1. NbC in F-43m, Va_C^{0}, 32-atom cell: PBE mean outward shift of the defect site's first shell of neighbours -0.008 Å, largest shift of a host atom 0.073 Å
2. WMoO6 in Amm2: rev-vdW-DF2 volume 12.7 Å³/atom
3. WGeSi(110) slab in I4mm, 11.5 Å film: optB86b-vdW density of states within about 0.2 eV of the Fermi level 0.620 states/eV per atom
4. TaWN2(11-20) slab in P3m1, 4.5 Å film: PBEsol work function 3.55 eV
5. Pb2ZrTiO6 in P4mm, In_Pb, 1 in 6: PBEsol net spin moment of the cell 0.998 μB, largest spin moment on one atom 0.379 μB
6. BiSbTe3, Cl_Te (next to 2 Bi and 1 Sb) in a sheet, 1 in 12: PBEsol lattice constant a 4.260 Å, lattice constant b 7.583 Å, height between the outermost atoms 7.353 Å, mean distance from the doped site to its 3 nearest neighbours 2.938 Å, change in area per atom 1.334 %
7. Hg2Zn3S4Se(010) slab in Imm2, 5.9 Å film: r2SCAN+D4 ionization energy 5.52 eV
8. ZnTa2O6 in C2: PET-OMAD-S+D3(BJ) (machine-learned potential) volume 12.1 Å³/atom; vs measured: ZnTa2O6 (Pbcn): volume 11.32 Å³/atom (diffraction)
9. NaLi3H4 in Pm-3m: GW (G0W0@PBEsol) calculated band gap 5.31 eV
10. cubic perovskite BaRuO3 in Pm-3m: RPBE density of states within about 0.4 eV of the Fermi level 0.549 states/eV per atom, spin polarisation near the Fermi level -3.76 %, largest spin moment on one atom 1.218 μB
11. GeSi2 in P-3m1, As substituting for Si (next to 1 Ge and 3 Si), under -1.2% of biaxial strain in the (0001) plane ({111} on the underlying cubic axes), 1 in 36: r2SCAN+rVV10 calculated widest gap near the Fermi level 0.244 eV, calculated gap between filled and empty levels 0.000 eV
12. Al8As7P in P3m1: RPBE (remark: doubtful: it includes the strain energy of another functional's geometry) energy of mixing from AlAs and AlP in the P63mc structure 2.882 meV/atom
13. GeSi3 in Cm: SCAN calculated band gap 0.31 eV
14. zinc-blende GaN in F-43m, neutral N interstitial, 32-atom cell: PBE+D3(BJ) net spin moment of the cell 1.074 μB, largest spin moment on one atom 0.181 μB
15. HgInGaTe4 in I-4: AM05 mean electron mass 0.07 m_e
16. Ge2SiC in P3m1: PET-MAD-S 1.6 (machine-learned potential) volume 16.1 Å³/atom
17. C49 TiSi2 in Cmcm, (001) surface, 8.9 Å film: PBE mean distance to the nearest neighbour 2.477 Å, distance between the film's outermost nuclei 7.391 Å, shortest distance between two atoms 2.368 Å
18. rhombohedral BiFeO3 in R3c, neutral Bi vacancy, 30-atom cell: PBE mean outward shift of the defect site's first shell of neighbours 0.249 Å, largest shift of a host atom 0.382 Å
19. NbW3(010) slab in Cmmm, 9.0 Å film: PBEsol density of states within about 0.2 eV of the Fermi level 0.756 states/eV per atom
20. InS in P63/mmc: PBE+D3(BJ) energy of formation -0.59 eV/atom; vs measured: InS (Pnnm): formation enthalpy -138.1 kJ/mol (298.15 K)
21. Mo3InSe3 in P63/m: PET-MAD-S 1.6 (machine-learned potential) volume 23.1 Å³/atom
22. CrMnAlSb(001) slab in P21, 9.9 Å film: PBEsol work function 4.25 eV
23. Zn2TiSnO6 in R3: PBEsol volume 10.7 Å³/atom
24. GeSb2Te4 in R-3m, Ge_Te^{0} (next to 3 Sb and 3 Te), 28-atom cell, from the pure elements: SCAN (remark: doubtful: it includes the strain energy of another functional's geometry) defect formation energy 0.25 eV
25. Hf2ZrS4Se2 in C2/m: PET-OMAD-S+D3(BJ) (machine-learned potential) bulk modulus 45 GPa
26. TaNbN2 in P-6m2: PBE density of states within about 0.4 eV of the Fermi level 0.188 states/eV per atom
27. PtSTe in P-3m1: rev-vdW-DF2 density of states within about 0.4 eV of the Fermi level 0.402 states/eV per atom
28. TaMoS2Se2 in P-6m2, Se_Mo^{0}, 24-atom cell: PBE+D3(BJ) mean outward shift of the defect site's first shell of neighbours 0.110 Å, largest shift of a host atom 0.177 Å
29. Sr3P4 in Fdd2, (010) surface, 4.3 Å film: PBEsol surface energy 0.61 J/m2
30. tetragonal BaO2(001) slab in I4/mmm, 6.9 Å film: r2SCAN+rVV10 ionization energy 4.60 eV
31. In2GaAlAs4(010) slab in Cm, 6.2 Å film: r2SCAN (remark: doubtful: it includes the strain energy of another functional's geometry) surface energy 0.70 J/m2
32. CdI2-type HfSe2, 2D sheet, 1 layer: PBE electron affinity 4.99 eV